Ba3ZrTi2O9 (P4/mmm) (+3% shear strain between [110] and [001]) was studied in HSE06, where its computed direct band gap equals 3.274 eV.

ordered ZrS1.25Se0.25Te0.5 (P3m1) (at 2 GPa) was studied in PBE+D3(BJ) (remark: doubtful: a label or description may not fit the structure that was computed), where its average first-shell bond length around the Zr site equals 2.572 angstrom.

Co1 Mn1 Pt2 (Pmmm) was studied in PBEsol, where its a equals 2.700 angstrom, its unit cell dimension b equals 3.660 angstrom, its length of lattice vector c equals 5.392 angstrom, its calculated density equals 15.71 g/cm^3, its average nearest-neighbor distance equals 2.638 angstrom and its d_min(Co–first shell) equals 2.633 angstrom.

Within SevenNet-l3i5 (machine-learned potential), Co3 Ni3 Sb2 (P4mm) (+0.5% strain applied along the [100] axis) is found to have a V/N of 12.8 Å^3/atom.

CsPbBrCl2 (P4/mmm) (+0.75% uniaxial strain along [001]) was studied in PBE, where its effective mass of electrons equals 0.23 m_0.

Within SevenNet-l3i5 (machine-learned potential), Al1 Ga1 In3 N2 P3 (Cm) is found to have a V/N of 19.0 Å^3/atom.

Nb1 O4 V1 (I41md) (in the ferromagnetic phase) was studied in r2SCAN, where its magnetization M equals 0.33 μB per atom.

Within PBE, B2 C3 Cd6 O3 (Pmm2) is found to have an a of 3.300 angstrom, a unit cell dimension b of 7.012 angstrom, a length of lattice vector c of 9.100 angstrom, a calculated density of 6.152 g/cm^3 and an average nearest-neighbor distance of 1.918 angstrom.

A 2D slab of Bi1 Sb1 Te3 (strained -3% along both in-plane axes) was studied in HSE06@PBE, where its VBM depth below vacuum equals 4.84 eV.

Within HSE06@PBE, zinc silicon nitride (R3m) is found to have a computed direct band gap of 2.182 eV.

When Au1 K2 P1 (Cmcm) is measured, the volume is 27.90 Å³/atom (diffraction). Within PBE, Au1 K2 P1 (Cmcm) is found to have a V/N of 29.1 Å^3/atom.

ordered Al0.75In0.25 (I4/mmm) ((001) in-plane biaxial strain of -2%) was studied in LDA (remark: doubtful: the k-mesh, or the interpolation on it, may be too coarse), where its ΔE vs. the undeformed cell equals 1.656 meV per atom and its mean in-plane normal stress in the tension-positive convention equals -0.384 GPa.